Crystal & Symmetry & System & experiment & Functional & V/N [Å³ per atom] \\
\hline
orthorhombic SrCu₂O₃ & Cmmm & (010) biaxial strain, ε = -2.4% & - & PBEsol & 12.7 \\
cubic PbZrO₃ & - & - & PbZrO3 (Pbam): volume = 14.25 Å³/atom (300 K, diffraction) & optB88-vdW & 14.9 \\
zinc-blende SiGe & F-43m & - & - & PET-MAD-S 1.6 (machine-learned potential) & 21.4 \\
rhombohedral Ge₅Si₉ & R3m & -0.75% [0001] uniaxial strain & - & PET-MAD-S 1.6 (machine-learned potential) & 20.9 \\
Zr3Ti5Si8 & Pmm2 & at 2 GPa & - & MACE-MPA-0 (machine-learned potential) & 15.8 \\
cubic Sr₂TiMnO₆ & Fm3̄m & (001) biaxial strain, ε = +1.2% & - & LDA & 11.1 \\
rhombohedral Ta₃CN₂ & R32 & - & - & LDA & 10.7 \\
zinc-blende ScN & - & - & ScN (Fm-3m): volume = 11.46 Å³/atom (diffraction) & rev-vdW-DF2 & 14.4 \\
monoclinic TaMo₇ & C2/m & - & - & EAM (force field) & 15.9 \\
rhombohedral Ru₂CoPdSi₈ & R3m & - & - & PET-OMat-S (machine-learned potential) & 14.8 \\
cubic TiO₂ & Fd3̄m & (001) biaxial strain, ε = +1.2% & unstrained TiO2 (P42/mnm): volume = 10.39 Å³/atom (300 K, diffraction) & PBE+U & 25.8 \\
Al4AsPSb2 & Pmm2 & Pm order with 62% unlike pairs & - & PET-OMat-S (machine-learned potential) & 26.0 \\
MoSTe & Cm & - & - & PET-OMat-S+D3(BJ) (machine-learned potential) & 21.2 \\
rhombohedral MgZnGe₂O₆ & R3 & - & - & PBEsol & 9.9 \\
cubic Cr₃Si & Pm3̄n & - & volume = 11.81 Å³/atom (diffraction) & PBE & 11.5 \\
monoclinic In₂ScAlN₄ & Pm & (100) biaxial strain, ε = +3% & - & PBEsol & 14.4 \\
tetragonal Ge₅SiN₈ & I4̄ & - & - & LDA & 10.8 \\
hexagonal Mg₂Ni & - & (112̄0) biaxial strain, ε = +1% & unstrained Mg2Ni (P6222): volume = 17.25 Å³/atom (diffraction) & PBEsol & 16.8 \\
monoclinic RuNiGe₂ & P2₁ & (010) biaxial strain, ε = -1.6% & - & PBEsol & 13.1 \\
trigonal NiAgAl₃ & P3m1 & - & - & PBE & 15.9 \\
GeSi4C5 & R3m & - & - & PBE & 10.9 \\
NiO & R-3m & - & NiO (Fm-3m): volume = 9.11 Å³/atom (diffraction) & PBE+U & 9.6 \\
TaNbP2 & Imm2 & - & - & PBEsol & 15.5 \\
monoclinic MgZnSnSe₄ & C2/m & - & - & PBE & 25.2 \\
Al3B5N8 & Cm & - & - & LDA & 11.0 \\
β-HgS & F-43m & - & volume = 25.05 Å³/atom (diffraction) & LDA & 24.7 \\
orthorhombic InGaAsSb & Pmm2 & - & - & PET-OMat-S (machine-learned potential) & 29.9 \\
cubic HfSn₅N₈ & F4̄3m & - & - & PET-OMAD-S (machine-learned potential) & 13.2 \\
monoclinic ZnSnGe₂O₇ & C2 & - & - & vdW-DF-C09 & 12.5 \\
h-BN & P63/mmc & - & volume = 9.04 Å³/atom (diffraction) & LDA & 8.7 \\
monoclinic WMo₂S₆ & Cm & (001) biaxial strain, ε = +3% & - & PET-MAD-S 1.6+D3(BJ) (machine-learned potential) & 18.7 \\
tetragonal Ge₃Si & P4̄m2 & (100) biaxial strain, ε = -2% & - & rVV10 & 22.5 \\